Al3Ga2InP6 [Pm, No. 6] by GGA-PBEsol => polycrystalline longitudinal sound velocity 6.443 km/s, isotropic aggregate V_S 3.617 km/s, θ_D from elastic constants 433.6 K
Ge2Si5Sn3 [R3m, No. 160], -3% (0001) biaxial strain by GGA-PBEsol => cell volume per atom 23.5 Å³/atom
SSe3V2 [P3m1, No. 156], +1% (0001) biaxial strain by optB86b-vdW => density of states within about 0.2 eV of the Fermi energy 0.453 states/eV per atom, spin polarization near the Fermi level -34.64 %, highest spin magnetic moment among all atomic sites 0.839 μ_B
L12 FePd3 [Pm-3m, No. 221], -2.4% (001) biaxial strain by WC => density of states within about 0.2 eV of the Fermi energy 0.817 states/eV per atom, average Fermi velocity 3.139 10⁵ m/s, spin polarization near the Fermi level -46.25 %, highest spin magnetic moment among all atomic sites 3.301 μ_B [measured: unstrained FePd3 (Cu3Au type, Pm-3m): ordered moment = 2.73 μB (for Fe, 300 K, neutron diffraction and magnetization)]
L10 iron palladium by GGA-PBEsol => density ρ 10.16 g/cc, mean nearest-neighbour distance 2.650 angstrom, lattice constant a 2.670 angstrom, lattice parameter c 3.719 angstrom, mean distance between the iron site and the 12 closest atoms 2.657 angstrom [measured: a = 2.73, c = 3.73 Å (L1_0, small primitive tetragonal cell)]
CsNa2Ni2F7 [I4/mmm] by r²SCAN => highest spin magnetic moment among all atomic sites 1.730 μ_B
sulvanite-type copper vanadium telluride by PBEsol+U => lowest q = 0 optical phonon frequency ν_opt (minus sign if imaginary) 54.52 cm^-1
CsCl-type CoFe, -3.6% (001) biaxial strain, out-of-plane dimension fixed by MEAM (force field) (remark: without LO-TO splitting) => top zone-centre optical mode 333 cm^-1
B2 rhodium aluminide, external pressure of 6 GPa by r²SCAN => density of states within about 0.2 eV of the Fermi energy 0.227 states/eV per atom, average Fermi velocity 6.361 10⁵ m/s, melting temperature T_m 2999 K [measured: RhAl (Pm-3m) at ambient pressure: melting point = 2333 K (phase-diagram study by thermal analysis)]
CuIn2 [Fm-3m, No. 225], +1.6% strain along [001], no Poisson relaxation by PET-OMat-S (machine-learned potential) (remark: without LO-TO splitting) => top zone-centre optical mode 137 cm^-1
WS2 [P63/mmc], -1.2% uniaxial strain along [11-20] by GFN1-xTB (tight binding) => harmonic mean of the directional hole effective masses 0.657 m₀, strain energy 1.567 meV per atom, longitudinal stress in uniaxial tension (+) or compression (−) -2.481 GPa [measured: WS2 (single-layer 2H, P63/mmc): hole mass = 0.45 m_e (monolayer, doped, 85 K, ARPES)]
HfPt [Pm-3m, No. 221], lattice fixed to that of HfRu by GGA-PBEsol => mean nearest-neighbour distance 2.774 angstrom, mean distance between the platinum site and the 8 closest atoms 2.774 angstrom
CoIrSi2 [P2_1, No. 4], +1% (001) biaxial strain, out-of-plane dimension fixed by revTPSS => calculated band gap 0.00 eV
lonsdaleite (carbon) [P6_3/mmc, No. 194] by r²SCAN => elastic constant C33 1352 GPa, elastic constant C44 487.9 GPa, ν_VRH 0.064, empirical Vickers hardness estimate 83.87 GPa, polycrystalline longitudinal sound velocity 18.38 km/s, isotropic aggregate V_S 12.55 km/s [measured: C (cubic, Fd-3m): transverse speed of sound = 12.31 km/s (298 K, quasi-isotropic); C (diamond, Fd-3m): Poisson's ratio = 0.07 (298 K), Vickers hardness = 7000 kgf/mm², longitudinal speed of sound = 18000 m/s (average value)]
CaO6PbSnTi [F-43m, No. 216] by GGA-PBE => calculated smallest valence-to-conduction band gap at the same k-point 2.984 eV
zirconium mononitride (ZrN) [P6_3/mmc, No. 194] by GGA-PBE (remark: doubtful) => average Fermi velocity 5.681 10⁵ m/s